In the lab, Ca2RuO4 (Pbca) shows a volume of 12.69 Å³/atom (diffraction). According to r²SCAN, dicalcium ruthenate (Ca2RuO4) [P2_1/c] has a cell volume per atom of 12.6 Å3/atom.
At the GGA-PBEsol level, NdMg5Ni [Cmcm] shows an E_form of -0.13 eV per atom.
At the HSE level, BiZn32Ta15O72 [P3] shows a theoretical bandgap of 3.26 eV.
According to r²SCAN, normal spinel magnesium orthotitanate [Fd-3m] has a modulus of elasticity in shear of 89 GPa and a Young's modulus of elasticity of 226 GPa.
According to r²SCAN, the DyCoCd(1 1 1) surface [Cmcm] has an electron work function of 3.82 eV.
At the rev-vdW-DF2 level, Ge3TeSe2 [P-3m1] shows a cell volume per atom of 23.8 Å3/atom.
In the lab, Ni (Fm-3m) shows a volume of 10.94 Å³/atom (293 K, diffraction). According to r²SCAN, nickel (Ni) has a cell volume per atom of 10.5 Å3/atom.
According to r²SCAN, RuO3 [P6322] has an incompressibility of 176 GPa.